Computed values

Crystal, Symmetry, System, Functional, Remark, Calculated band gap [eV], measured
La₆O₆SeS₂, "P3̄1m, trigonal", -, hybrid DFT (HSE06), -, 3.86, -
RbKCs₂S₆, "Cm, monoclinic", -, DFT-LDA, -, 1.24, -
LaY2ScP4, Imma, -, DFT (r2SCAN), -, 0.00, -
Ag₂SrGeS₂Se₂, "P1, triclinic", -1% biaxial strain in the (010) plane, evGW@r2SCAN, -, 1.32, -
NaO, "Cmce, orthorhombic", -, DFT-LDA, -, 2.45, -
TeS, "P1, triclinic", at 1.5 GPa, vdW-DF3-opt1, -, 0.44, -
SnSi2O6, C222, C222 order with 33% unlike pairs, SCAN, -, 3.24, -
PbScIO₆, "P312, trigonal", on the lattice of GaPbIO6, DFT (r2SCAN), -, 2.53, -
L12 Pd₃Y, "Pm3̄m, cubic", -, hybrid DFT (HSE06), -, 0.00, "band gap 0 eV (a metal, no gap)"
Ge₄STe₃, "R3m, rhombohedral", +0.5% biaxial strain in the (0001) plane, rSCAN, -, 0.25, -
MnKCl₃, "Pm3̄m, cubic", "-3% biaxial strain in the (111) plane, other dimensions held", DFT (PBEsol), -, 2.04, -
AgAuCl₆, "P312, trigonal", +2.25% biaxial strain in the (0001) plane, hybrid DFT (HSE06), -, 1.28, -
Ti2Se3, R-3m, +2% uniaxial strain along [11-20], hybrid DFT (HSE06), -, 0.00, -
Ti₅Ta₄, "I4/mmm, tetragonal", -, DFT (r2SCAN), -, 0.00, -
C₂₆H₂₈N₄O₂, "P2₁/c, monoclinic", -, HSE06+D3(BJ), doubtful: the cell isn't fully relaxed, 2.75, -
Bi₂GeO₅, "Cmc2₁, orthorhombic", -1.2% uniaxial strain along [010], BLYP, -, 2.53, "Bi2GeO5 (orthorhombic, Cmc21): optical gap 3.35 eV (powder, nanostructure, from absorption edge near 370 nm, nanosheet microflowers, UV-vis diffuse reflectance)"
BiAgSiSe₄, "I4̄, tetragonal", on the lattice of AgInSiSe4, PBE0, -, 1.66, -
FeS, "P6̄m2, hexagonal", at 3 GPa, PBEsol+DMFT, not the ground state, 0.00, FeS (phase not stated) at ambient pressure: band gap 0.1 eV
monoclinic Pt₃Si, -, -3% biaxial strain in the (100) plane, optB88-vdW, -, 0.00, -
Sr2AuHg3, Imm2, -, WC, -, 0.00, -
double perovskite NbLa₂LiO₆, -, "+1% uniaxial strain along [001], other dimensions held", hybrid DFT (HSE06), -, 5.12, -
HfTl₂MgTe₄, "P4₂/mcm, tetragonal", -, DFT (PBEsol), -, 0.00, -
Zr₂I₄BrCl, "Pm, monoclinic", at 3 GPa, rev-vdW-DF2, -, 0.00, -
FeLiBr₂I₂, "C2, monoclinic", +1.5% biaxial strain in the (001) plane, HSEsol, -, 2.61, -
Al₂Ti₂C₃, "C2/m, monoclinic", +6.75% shear strain between [001] and [010], WC, -, 0.00, -
Ti₂Mg₂SrO₇, "P1, triclinic", -, hybrid DFT (HSE06), -, 3.76, -
Pd₄ZrHf₃Ge₄, "Pm, monoclinic", -1% biaxial strain in the (001) plane, r2SCAN+SOC, -, 0.00, -
Ge₄SSe₂Te, "Pm, monoclinic", +3% shear strain between [010] and [100], hybrid DFT (HSE06), -, 0.96, -
CrB, "Cmcm, orthorhombic", +4.5% shear strain between [001] and [100], hybrid DFT (HSE06), -, 0.00, "unstrained CrB (orthorhombic, Bf type, Cmcm): band gap 0 eV (metallic, no gap)"
Sr2PdCd, P4/mmm, -, AM05, -, 0.00, -
YbB₁₂, "Fm3̄m, cubic", -, r2SCAN+SOC, 4f levels left out, 0.00, "band gap 0.01 eV (cubic UB12-type, high-resolution photoemission spectroscopy)"
Be₂Ag₃F₇, "I4/mmm, tetragonal", at 16 GPa, hybrid DFT (HSE06), -, 2.35, -